A 2D slab of CdNiCl4 in C2/m (2 monolayers) was studied in rVV10, where its ionization potential (IP) equals 7.2 eV.
Within rVV10, beta-Si3N4 in P63/m is found to have a calculated minimum vertical band gap of 4.457 eV. As measured, Si3N4 (Fd-3m) has a band gap of 5.05 eV.
calcite-type NiCO3 was studied in PBEsol (remark: not the ground state), where its volume equals 9 Å³/atom. Experiment gives it a volume of 8.98 Å³/atom (diffraction).
Within LDA, Au2PbP2 in Cmcm is found to have an average DOS within approximately ±0.4 eV of the Fermi level of 0.303 states/eV per atom.
Within LDA, S(Se) (site 2 of 3) in PtSeTe in Cm (site fraction 1/9) (remark: doubtful: it includes the strain energy of another functional's geometry) is found to have a ΔE_sub of 0.0 eV.
InGaN2 in Pmc21 was studied in r2SCAN (remark: doubtful: it includes the strain energy of another functional's geometry), where its formation energy per atom equals -0.3 eV atom⁻¹.
Within HSE06, GeSb2Te4 in R3m (remark: doubtful: the step to a band edge, which was taken from another method's bands, may not hold here) is found to have a calculated minimum vertical band gap of 0.345 eV.
Within PBE, CuPt-ordered Ga2AsSb(11-20) surface in R3m (8.5 Å slab) is found to have an EA of 4.0 eV.
P(Si) (site 4 of 5) in Si5Ge3Sn2 in Cm (site fraction 1/15) was studied in PBE, where its calculated energy gap between occupied and unoccupied states equals 0.000 eV.
Sc3Al2N5 in C2/m was studied in PBEsol, where its electron effective mass equals 0.31 m_e.
Within PBE, Ga(Pb) in PbSnSTe in R3m (doped with 25% gallium) (remark: doubtful) is found to have a total spin magnetic moment of the cell of 0.498 Bohr magnetons and a maximum local spin moment of 0.087 Bohr magnetons.
Within LDA, TiTaNbMo3(0 1 0) surface in Cmm2 (4.5 Å slab) is found to have a specific surface energy of 2.7 J m⁻².
BaAuAs in P6_3/mmc was studied in PBEsol, where its a-axis lattice constant equals 4.541 Å and its c-axis length equals 9.023 Å. When it is measured, a = 4.535, c = 9.027 Å (diffraction).
AuCuSn2(11-20) surface in P-3m1 (6.5 Å slab) was studied in PET-MAD-S 1.6 (machine-learned potential), where its specific surface energy equals 0.8 J m⁻².
GaIn2P2As in Cm was studied in PBE+D3(BJ), where its hole conductivity effective mass (directional harmonic mean) equals 0.083 m_e.
Within spline MEAM (force field), the (111) surface of W in Im-3m (4.6 Å film) is found to have a specific surface energy of 3.7 J m⁻². Experiment gives W (bcc, Im-3m) a mean surface energy of 2.8 J/m².